| Crystal | Symmetry | System | Functional | Result | experimental value |
|---|---|---|---|---|---|
| chalcopyrite silver indium telluride | - | +1.5% uniaxial strain along [110] | DFT-PBEsol | volume 33.1 Å³ per atom | unstrained AgInTe2 (I-42d): volume = 33.02 Å³/atom (diffraction) |
| cubic NbRhSb | F-43m, No. 216 | - | HISS | volume 19.3 Å³ per atom | - |
| tetragonal TaPO5 | P4/nmm, No. 129 | - | DFT-PBEsol | calculated band gap 3.82 eV | - |
| Ra2Be4AsP3 | Amm2 | - | DFT-PBEsol | volume 18.6 Å³ per atom | - |
| half-Heusler TiIrAs | F-43m | - | DFT (LDA) | formation energy -0.83 eV per atom | - |
| hexagonal Zr3CN2 | P-62m, No. 189 | - | DFT-PBEsol | resistivity times mean free path, ρλ (in the basal plane) 15.10 10⁻¹⁶ Ω m²; resistivity times mean free path, ρλ (along c) 7.156 10⁻¹⁶ Ω m²; Poisson's ratio (Hill average) 0.318 | - |
| rhombohedral WB2 (tungsten diboride) | R-3m, No. 166 | - | PET-OMat-S (machine-learned potential) | volume 9.2 Å³ per atom | WB2 (P6/mmm): volume = 8.03 Å³/atom (diffraction) |
| Hf4Sb3AsBi4 | I4mm | - | DFT-PBEsol | formation energy -0.19 eV per atom | - |
| BaAgGa6 | P4/mmm | - | HISS+SOC | volume 21.0 Å³ per atom | - |
| tetragonal YZrTi2P2 | I4mm, No. 107 | - | HSE12s | calculated band gap 0.00 eV | - |
| Cs2PbZn2O4 | C2/m | - | DFT-r2SCAN | volume 18.9 Å³ per atom | - |
| Sc3AlO | P63/mmc | - | WC | density of states within about 0.2 eV of the Fermi level 1.073 states/eV per atom | - |